Calculated properties

tetragonal W7Nb (space group P4/mmm), +2.4% uniaxial strain parallel to [110]; LDA; DOS near EF (about ±0.2 eV): 0.388 states/eV per atom
rhombohedral GaNiMg2O6 (space group R3), +1% (0001) biaxial strain; vdW-DF2; DOS near EF (about ±0.2 eV): 0.545 states/eV per atom; spin polarization around the Fermi energy: -77.26 %; maximum site-projected spin moment: 0.186 μB
cubic TaKO3 (space group Pm-3m), -0.5% (110) biaxial strain; HSEsol; calculated direct gap Eg,dir: 4.049 eV; vs measured: unstrained TaKO3 (Pm-3m): smallest direct gap = 4.15 eV (295 K, spectroscopic ellipsometry)
tetragonal RuTiBa2O6 (space group P4/mmm); LDA+U; DOS near EF (about ±0.2 eV): 0.411 states/eV per atom
hexagonal Al2CuInO4 (space group P-6m2); LDA (remark: doubtful: the gap is so narrow that the bands may be crossed or inverted); calculated band gap Eg: 0.0 eV
Mg2CdZnS4 (space group P3m1), P3m1 order with 20% unlike pairs; HSE06+BSE; refractive index n at 589 nm with electron-hole interaction: 2.401
NiPd3 (space group P4/nmm); MS2; total magnetic moment per atom: 0.5 μB per atom
triclinic C4F4S3 (space group P-1); HSE06+D3(BJ) (remark: doubtful: the cell isn't fully relaxed); calculated band gap Eg: 3.6 eV
Rb5LiSbAs (space group R3m), on the lattice of K5LiSbAs; LAK; direction-averaged hole mass mh (harmonic mean): 1.241 mₑ
trigonal MoW2NbSe8 (space group P3m1); HSE06; DOS near EF (about ±0.4 eV): 0.187 states/eV per atom
orthorhombic Fe3Ti13 (space group Amm2); r2SCAN (remark: doubtful: it includes the strain energy of another functional's geometry); E_f: 0.0 eV atom⁻¹
hexagonal NiZrSi (space group P63mc); PET-OMat-S (machine-learned potential); incompressibility: 150 GPa